{"compound": "NaCl-type CaTe", "system": "under 6 GPa", "method": "DFT-HSE06", "calculated band gap [eV]": 1.81, "lab value": "CaTe (Fm-3m) at ambient pressure: optical gap = 4.1 eV"}
{"compound": "trigonal AlNbCP", "space_group": "P3m1", "method": "vdW-DF-C09", "calculated band gap [eV]": 0.00}
{"compound": "rock-salt ZnSe", "method": "PBE+D3", "calculated band gap [eV]": 0.00, "lab value": "ZnSe (F-43m): band gap = 2.8 eV (bulk)"}
{"compound": "Ru4GeSi3", "space_group": "R3", "method": "HSEsol", "calculated band gap [eV]": 0.72}
{"compound": "GePbC2", "space_group": "P-4m2", "method": "HSE06@PBE", "calculated band gap [eV]": 1.17}
{"compound": "tetragonal In2GaPSb2", "space_group": "I-4m2", "method": "DFT-PBEsol", "calculated band gap [eV]": 0.00}
{"compound": "rutile-type ZnF2", "method": "mBJ", "calculated band gap [eV]": 6.57, "lab value": "band gap = 7.0 eV"}
{"compound": "wurtzite MgS", "space_group": "P63mc", "method": "rSCAN", "calculated band gap [eV]": 4.10}
{"compound": "beta-cristobalite SiO2", "space_group": "I-42d", "system": "biaxial ε_∥ = -4.5%, (110) plane", "method": "HSE06@PBE", "calculated band gap [eV]": 8.06, "lab value": "unstrained SiO2 (quartz, P3121): band gap = 9.0 eV (approximate)"}
{"compound": "hcp Re", "system": "under 6 GPa", "method": "LAK", "calculated band gap [eV]": 0.00, "lab value": "Re (P63/mmc) at ambient pressure: band gap = 0 eV (a metal, no gap)"}
{"compound": "c-BP", "system": "biaxial ε_∥ = +3%, (001) plane", "method": "GFN1-xTB (tight binding)", "calculated band gap [eV]": 1.61, "lab value": "unstrained BP (adamantine, F-43m): band gap = 2.0 eV (300 K)"}
{"compound": "tetragonal ordered Hf0.5Ti0.5N", "space_group": "P4/nmm", "method": "PW91", "calculated band gap [eV]": 0.00}
{"compound": "magnesite (MgCO3)", "method": "HSE06@PBE", "calculated band gap [eV]": 7.17}
{"compound": "cubic BAs", "method": "GW (G₀W₀@PBE)", "calculated band gap [eV]": 1.79, "lab value": "band gap = 1.8 eV (approximate value)"}
{"compound": "trigonal ZnSiN2", "space_group": "P3m1", "system": "under 4.5 GPa", "method": "HSE06@PBE", "calculated band gap [eV]": 2.37}
{"compound": "BAl2P3", "space_group": "I-4m2", "method": "HSE06@PBE", "calculated band gap [eV]": 1.68}
{"compound": "AlBNAs", "space_group": "R3m", "system": "at 6 GPa", "method": "DFT-HSE06", "calculated band gap [eV]": 0.89}
{"compound": "tetragonal Cd2HgSeTe2", "space_group": "I-4m2", "method": "B3LYP", "calculated band gap [eV]": 1.04}
{"compound": "trigonal Zr2N2S", "space_group": "P-3m1", "method": "WC", "calculated band gap [eV]": 0.53, "lab value": "Zr2N2S (P63/mmc): optical gap = 2.9 eV (film, nanostructure, 99 nm, ellipsometry)"}
{"compound": "2H-AgAlO2", "system": "under 2 GPa", "method": "DFT-PBE", "calculated band gap [eV]": 1.64, "lab value": "AgAlO2 (Pna21) at ambient pressure: band gap = 2.8 eV (powder)"}
{"compound": "ZrPtGe", "space_group": "F-43m", "system": "+1% biaxial strain in the (111) plane", "method": "PBE0@PBE", "calculated band gap [eV]": 1.93}
{"compound": "rhombohedral CdCS3", "space_group": "R-3c", "method": "DFT-r2SCAN", "calculated band gap [eV]": 0.92}
{"compound": "Sr4S3O", "space_group": "Pm-3m", "method": "DFT-r2SCAN", "calculated band gap [eV]": 2.54}
{"compound": "antifluorite Mg2Si", "system": "-1.6% uniaxial deformation along [111]", "method": "B3LYP", "remark": "doubtful: the step to a band edge, which was taken from another method's bands, may not hold here", "calculated band gap [eV]": 1.11, "lab value": "unstrained Mg2Si (antifluorite, Fm-3m): band gap = 0.77 eV (0 K)"}